Calculated properties

Crystal; Symmetry; System; Functional; Remark; Result; lab value
rhombohedral YGa5Al2O12; R3; -; MACE-MPA-0 (machine-learned potential); -; "elastic constant C44 73.36 GPa; ν_VRH 0.312; polycrystalline P-wave velocity 7.324 km s⁻¹; isotropic aggregate VS 3.825 km s⁻¹; Debye temperature ΘD from the average sound velocity 587.1 K"; -
monoclinic silver diphosphide (AgP2); P21/c; (001) biaxial strain, ε = -2%; PBEsol; -; V/N 18.0 A^3/atom; unstrained AgP2 (P21/c): volume 18.76 Å³/atom (diffraction)
Cd2TeSe; P-4m2; -2.4% biaxial strain in the (110) plane; PBEsol; -; "directionally averaged hole effective mass (harmonic mean) 0.115 m_0; elastic strain energy 5.287 meV atom⁻¹; ⟨σ∥⟩ (tension positive) -1.069 GPa"; -
tetragonal BiGeSbTe4; I-4m2; -; LDA; -; "mass density 6.957 g cm⁻³; mean NN distance 2.964 Å; a 6.040 Å; lattice parameter c 11.96 Å; Bi-site bond length averaged over the 6 nearest neighbours 3.044 Å"; -
Cr3NiB2C; Cmcm; -; PBE; -; V/N 8.5 A^3/atom; -
orthorhombic InAl3P2As2; Pmm2; -; HSE06@PBE; -; theoretical bandgap 1.80 eV; -
Hg2Nb2O7; Fd-3m; -0.5% biaxial strain in the (001) plane; PBEsol; -; lowest optical phonon frequency at Γ (imaginary shown as negative) -100.5 cm⁻¹; -
orthorhombic Ga2In3AlN6; Amm2; -; r²SCAN; -; conduction-band effective mass 0.28 m_0; -
rhombohedral HgPbSeTe; R3m; -; PBE+D3(BJ); -; formation enthalpy -0.15 eV per atom; -
cubic Sr2YVO6; Fm-3m; -; TPSS; doubtful: it includes the strain energy of another functional's geometry; formation enthalpy -2.95 eV per atom; -
Ga2ScN3; P63mc; on the lattice of Ga2AlN3; PBE; without LO-TO splitting; top zone-centre optical mode 786 cm⁻¹; -
InAlPSb; Pmm2; -3% uniaxial strain along [001]; PBEsol; -; theoretical bandgap 0.35 eV; -